Formula	Symmetry	System	Functional	Remark	Result	experimental value
monoclinic Ta$_{5}$NbC$_{3}$	No. 8	-	optB88-vdW	-	electronic DOS in a window of about ±0.2 eV centered on the Fermi energy 0.246 states/eV per atom	-
hexagonal MoGa$_{2}$	No. 194	-	PET-MAD-S 1.6 (machine-learned potential)	-	heat of formation 0.27 eV/atom	-
ordered HfTe0.5Se0.5S	-	sheet, +1.5% biaxial strain in its plane	DFT-PBEsol	-	theoretical smallest direct gap 0.662 eV	-
Sb$_{2}$Te$_{3}$	-	atomically thin sheet	HSE06@PBE	-	theoretical bandgap 1.14 eV	-
BaSrGa10	P6/mmm	-	PET-OMAD-S (machine-learned potential)	-	wavenumber of the lowest-lying optical phonon at the Brillouin zone centre (negative if imaginary) 38.91 cm-1	-
double perovskite Cs$_{2}$AgInBr$_{6}$	No. 225	at a pressure of 4.5 GPa	PBE0	-	theoretical bandgap 1.81 eV	Cs2AgInBr6 (Fm-3m) at ambient pressure: optical gap = 2.36 eV (powder, diffuse reflectance)
CoAgAl2	P4/mmm	spins alternating (110) planes	DFT-PBEsol	-	volume per atom 13.6 Å³ per atom	-
orthorhombic Ta$_{3}$NbC$_{4}$	No. 65	-	DFT-PBE	-	lattice constant a 6.341 Å; b-axis length 8.949 Å; c-axis length 3.169 Å; density ρ 12.63 g/cm3; ⟨d$_{NN}$⟩ 2.233 Å; minimum first-shell distance around C 2.227 Å	-
orthorhombic ZrWGe	No. 46	-	DFT-PBEsol	-	electronic DOS in a window of about ±0.2 eV centered on the Fermi energy 0.539 states/eV per atom	-
WMo3Te8	Imm2	-1% uniaxial strain along [100]	rev-vdW-DF2	-	volume per atom 25.2 Å³ per atom	-
NiAl	Pnma	-	DFT-PBEsol	-	density ρ 5.957 g/cm3; ⟨d$_{NN}$⟩ 2.443 Å; lattice constant a 4.699 Å; b-axis length 4.104 Å; c-axis length 4.954 Å; average distance from the Al site to its 8 nearest neighbors 2.527 Å	NiAl (Pm-3m): density = 5.9 g/cm³ (298 K)
tetragonal RbKNb$_{2}$O$_{6}$	No. 123	-	DFT-r2SCAN	-	heat of formation -2.72 eV/atom	-
InGaAl2Sb4	#115	+2% uniaxial strain along [110], other dimensions held	DFT-PBE	doubtful: the gap is so narrow that the bands may be crossed or inverted	theoretical smallest direct gap 0.128 eV	-
tetragonal Mg$_{4}$CBr$_{4}$	No. 139	at a pressure of 1.5 GPa	GLLB-SC	-	electron band mass 0.21 m_0	-
rhombohedral KNbS$_{3}$	No. 160	-	DFT-r2SCAN	-	electron band mass 0.44 m_0	-
rhombohedral Hf$_{3}$Si$_{3}$N$_{8}$	No. 146	-	PET-OMat-S (machine-learned potential)	-	volume per atom 11.9 Å³ per atom	-
trigonal Mg$_{4}$GeSiO$_{8}$	No. 156	-	DFT-r2SCAN	-	heat of formation -2.80 eV/atom	-
tetragonal Ta$_{3}$Mo$_{3}$N$_{4}$	No. 99	shear strain of +2.25% between the [001] and [110] directions	DFT-PBEsol	-	⟨d$_{NN}$⟩ 2.154 Å; minimum first-shell distance around Mo 2.118 Å; longest Mo–neighbour distance in the first coordination sphere 2.225 Å	-
trigonal Hg$_{2}$Zn$_{2}$S$_{3}$Se	No. 156	with the lattice vectors of Cd$_{2}$Zn$_{2}$S$_{3}$Se	SevenNet-0 (machine-learned potential)	-	wavenumber of the lowest-lying optical phonon at the Brillouin zone centre (negative if imaginary) 18.08 cm-1	-
TiTaNb2N4	P2/m	at 2.5 GPa	MS2	-	electronic DOS in a window of about ±0.2 eV centered on the Fermi energy 0.445 states/eV per atom	-
Ti2KCP	P4mm	-2.25% biaxial strain in the (110) plane	MACE-MPA-0 (machine-learned potential)	-	volume per atom 20.7 Å³ per atom	-
α-cristobalite GeO$_{2}$	-	+2.4% equibiaxial strain in (001)	DFT (LDA)	-	wavenumber of the lowest-lying optical phonon at the Brillouin zone centre (negative if imaginary) 71.46 cm-1	-
monoclinic BaZrFe$_{4}$P$_{4}$	No. 12	-0.8% equibiaxial strain in (100)	DFT-PBE	-	lattice constant a 10.88 Å; b-axis length 3.816 Å; c-axis length 7.723 Å; density ρ 6.354 g/cm3; ⟨d$_{NN}$⟩ 2.344 Å; minimum first-shell distance around Zr 2.986 Å	-
zinc-blende MnN	-	-1% equibiaxial strain in (110)	DFT-r2SCAN	-	volume per atom 9.4 Å³ per atom	-